compound; space group; case; measured; theory; maximum site-projected spin moment [μ_B]
LiFeS2O8; C2/m; under 6 GPa; LiFeS2O8 (P21/c) at ambient pressure: ordered moment = 4.33 μB (for Fe, 1.85 K, neutron powder diffraction); PBEsol; 3.778